Computed values

Task: estimate the PBE result for NiAs-type CrSb in P63/mmc (started as P63/mmc).
Answer: lattice parameter a 4.015 angstrom, c-axis length 5.860 angstrom, ρ 7.054 g/cc, average nearest-neighbor distance ⟨dNN⟩ 2.742 angstrom and shortest distance between chromium and a neighbouring atom 2.742 angstrom
Experimentally, it has a = 4.12, c = 5.44 Å (hexagonal NiAs-type, single crystal, X-ray diffraction) and a density of 7.08 g/cm³ (hexagonal).

Q: What does PBEsol give for TaNbN2 in Imm2?
A: The shear sound speed (polycrystalline) is 4.701 km/s and the θD^el is 702.3 K.